First-principles data

- In4P3Sb, (11-20) film, about 11 Å thick ({110} on the underlying cubic axes): DFT (PBEsol) ionization energy 4.87 eV
- CsC$_2$O$_2$ [C2/m]: r2SCAN+D3(BJ) calculated widest gap near the Fermi level 3.032 eV, calculated gap between filled and empty levels 3.032 eV
- MgZn$_2$S$_2$Se [Cm], Cl atom occupying a S lattice site (Cl$_\text{S}$) (next to 1 Mg and 3 Zn), on 1 of 12 sublattice sites: HSE06 hybrid DFT calculated widest gap near the Fermi level 3.042 eV, calculated gap between filled and empty levels 0.000 eV
- (10-10)-oriented Ti$_4$In$_3$ surface [P6$_3$/m], thickness t = 13.8 Å: r2SCAN meta-GGA work function 3.69 eV
- (110)-oriented Rb$_2$VF$_2$Cl$_4$ surface [C2/m], thickness t = 16.8 Å: DFT (PBEsol) magnetic moment 0.11 μB per atom
- MgHg$_2$Zn$_2$Se$_5$ [I-4m2]: HSE06 hybrid DFT lattice constant a 4.193 Å, lattice constant c 29.80 Å
- MnFe$_3$Co$_3$Pt [P4mm], Ni atom occupying a Mn lattice site (Ni$_\text{Mn}$), on 1 of 4 sublattice sites: PET-OMat-S (machine-learned potential) (remark: not the ground state) substitution energy -0.09 eV
- Ba$_2$Mg$_2$ScBi$_4$ [C2/m]: HSE06 hybrid DFT density of states within about 0.2 eV of the Fermi level 0.175 states/eV per atom
- silver indium sulfide [Pmn2$_1$], P atom occupying a S lattice site (P$_\text{S}$) (next to 1 Ag and 3 In), on 1 of 16 sublattice sites: HSE06 hybrid DFT density of states within about 0.4 eV of the Fermi level 0.103 states/eV per atom
- (001)-oriented GeSiO$_4$ surface [P2$_1$/c], thickness t = 7.0 Å: HSE06@PBE ionization energy 8.45 eV
- InSiTe$_3$, Ga atom occupying a Si lattice site (Ga$_\text{Si}$) in a sheet, on 1 of 6 sublattice sites: SCAN+rVV10 work function 5.53 eV
- (010)-oriented MgZn$_3$O$_4$ surface [Cmcm], thickness t = 7.8 Å: HSE06 hybrid DFT calculated band gap 0.82 eV; vs measured: Mg0.25Zn0.75O (alloy, wurtzite, P63mc): band gap = 3.8 eV (film, 300 K, optical absorption)
- (11-20)-oriented YbZn$_2$As$_2$ surface [P-3m1], thickness t = 6.2 Å: r2SCAN meta-GGA mean distance to the nearest neighbour 2.558 Å, distance between the film's outermost nuclei 4.446 Å, shortest distance between two atoms 2.462 Å
- ZrVCu2Ga4 [P4mm]: r2SCAN meta-GGA (remark: doubtful: the cells may be in different spin or electronic states, so their differences needn't come from the stated change) lattice constant c 8.389 Å
- TiPd$_{12}$Sn$_3$ [P4/mmm]: r2SCAN meta-GGA lattice constant a 3.977 Å, lattice constant c 15.88 Å
- Ba$_6$PdN [C2/m], neutral missing Ba atom (v$_\text{Ba}$) (14-fold site), 32 atoms per supercell, pure elements as reference: WC (remark: doubtful: it includes the strain energy of another functional's geometry) formation energy 1.69 eV
- (100)-oriented CaGa$_2$Al$_2$ surface [P4/nmm], thickness t = 4.3 Å: WC (remark: doubtful: it includes the strain energy of another functional's geometry) surface energy 0.89 J/m²
- Ru3PtGa4 [R-3m], (10-10) surface, 6.1 Å film: vdW-DF2 density of states within about 0.2 eV of the Fermi level 0.794 states/eV per atom
- Y3CBi [P63/mmc], (10-10) surface, 17.5 Å film: MVS work function 3.52 eV
- (010)-oriented Hf$_2$TiMoN$_2$ surface [Amm2], thickness t = 11.2 Å: optB88-vdW (remark: doubtful: it includes the strain energy of another functional's geometry) surface energy 2.70 J/m²
- SnGe$_4$Si$_9$ [R3m], neutral Ge on the Si site (Ge$_\text{Si}$) (site 8 of 9), 42 atoms per supercell, pure elements as reference: r2SCAN meta-GGA formation energy -0.01 eV
- (10-10)-oriented Au$_3$Cu$_2$Zn$_3$ surface [P-62m], thickness t = 6.0 Å: r2SCAN+SOC (remark: doubtful) density of states within about 0.2 eV of the Fermi level 0.368 states/eV per atom
- Sc$_2$Au$_2$Zn$_3$, slab cut parallel to the (100) plane, thickness: approx. 9 Å, indexing: ordered cell, substitution: Cu for outermost Au: HSE06 hybrid DFT calculated band gap 0.00 eV
- HfPt4S2Se8 [P-3m1], neutral Se vacancy (site 4 of 4), 45-atom cell, from the pure elements: r2SCAN+rVV10 (remark: doubtful: it includes the strain energy of another functional's geometry) formation energy 1.98 eV